Simulation summary

Compound & Space group & System & Functional & Remark & Result & measured \\
\hline
α-SiZr & #62 & +1.5% biaxial strain in the (010) plane & optB88-vdW & - & electronic DOS in a window of about ±0.2 eV centered on the Fermi energy 0.282 states/eV per atom & - \\
HfN$_2$Nb & #187 & - & r²SCAN+rVV10 & - & electronic DOS in a window of about ±0.2 eV centered on the Fermi energy 0.338 states/eV per atom; average v$_F$ 4.608 10⁵ m/s & - \\
AlInO$_6$Zn$_3$ & #160 & - & PBE+D2 & - & computed minimum vertical band gap 1.310 eV & - \\
GaS & - & 2D sheet & PBEsol & - & ionization energy 6.31 eV & - \\
O$_9$Pb$_3$SnTi$_2$ & #65 & - & LDA & - & computed band gap E$_g$ 2.31 eV & - \\
ZrSi3C4 & P3m1 & - & PBEsol & - & heat of formation -0.08 eV atom⁻¹ & - \\
Sc2AlN3 & P-3m1 & - & HSE03 & - & computed band gap E$_g$ 1.14 eV & - \\
SnMoS2Se2 & - & sheet & PBEsol & - & average nearest-neighbour interatomic distance 2.469 Å; z$_{max}$ − z$_{min}$ of the atomic positions 3.131 Å; length of lattice vector a 3.459 Å; b-axis lattice constant 6.588 Å; avg. NN distance at the Mo site (6 neighbors) 2.494 Å & - \\
CoFe & #65 & - & EAM (force field) & - & V/N 11.4 A^3/atom & CoFe (Pm-3m): volume 11.66 Å³/atom (diffraction) \\
Sc2RuBiO6 & R3 & - & LDA (VWN) & doubtful: the smearing may have much effect on the result & net magnetic moment μ 0.10 μ_B/atom & - \\
AlP & #187 & - & MACE-MPA-0 (machine-learned potential) & - & compression modulus 100 GPa & AlP (F-43m): bulk modulus 95 GPa \\
HfN$_3$TiZr & #44 & - & LDA & doubtful: it includes the strain energy of another functional's geometry & heat of formation -2.36 eV atom⁻¹ & - \\
LaO$_6$Ti$_2$Y & #164 & - & MACE-MPA-0 (machine-learned potential) & - & V/N 13.6 A^3/atom & - \\
CSi3 & P3m1 & -0.5% biaxial strain in the (0001) plane & r²SCAN+rVV10 & - & electronic DOS in a window of about ±0.2 eV centered on the Fermi energy 0.156 states/eV per atom & - \\
CdI2-type Cl$_2$Mg & - & - & HSE06@PBE & - & computed band gap E$_g$ 6.94 eV & Cl2Mg (R-3m): band gap 9.2 eV \\
SnSi2O6 & C2/c & -0.5% biaxial strain in the (100) plane & PBEsol & - & low-frequency dielectric constant 7.1 & - \\